Computed values

Task: estimate the r2SCAN result for TaAg2 in Cmcm.
Answer: bulk modulus 151 GPa

Task: estimate the GFN1-xTB (tight binding) result for GeSiC2 in No. 187 (remark: doubtful: it relaxed to a cell whose proportions differ from the given one's by over 8%; without LO-TO splitting).
Answer: highest zone-center phonon 882 cm-1

Q: What does LDA give for Zn2SnSiAs4 in I-42m (at 0.5 GPa)?
A: The volume is 22 Å³/atom.

In the lab, unstrained Ga2O3 (β, C2/m) shows a smallest direct gap of 4.9 eV (ARPES).
Task: estimate the WC result for beta-Ga2O3 (+2.4% biaxial strain in the (100) plane, other dimensions held).
Answer: computed smallest direct gap 1.839 eV

Q: What does r²SCAN+rVV10 give for Sn2SSe2Te in No. 156?
A: The density of states within about 0.2 eV of the Fermi level is 0.186 states/eV per atom.

Q: What does PET-OMat-S (machine-learned potential) give for HfAuAl in No. 187?
A: The shear modulus (Hill average) is 65.24 GPa, the Young's modulus (Hill average) is 167.2 GPa, the energy relative to the F-43m structure is -37.33 meV/atom, the Poisson's ratio (Hill average) is 0.281, the longitudinal speed of sound in a polycrystal is 4.188 km/s and the transverse speed of sound in a polycrystal is 2.310 km/s.

Experimentally, MgMnGe (P4/nmm) has an ordered moment of 2.9 μB (powder, for Mn, 2 K, neutron diffraction).
Q: What does PBEsol give for MgMnGe in No. 129?
A: The density of states within about 0.4 eV of the Fermi level is 0.550 states/eV per atom, the spin polarisation near the Fermi level is -11.72 %, the highest zone-centre vibration of the computed cell is 299.4 cm⁻¹ and the largest spin moment on one atom is 2.073 μB.

Q: What does PBEsol+D3(BJ) give for Na2AgCl3 in No. 71 (+2% biaxial strain in the (001) plane)?
A: The energy relative to the unstrained cell is 2.606 meV/atom and the mean in-plane stress, positive in tension is 1.118 GPa.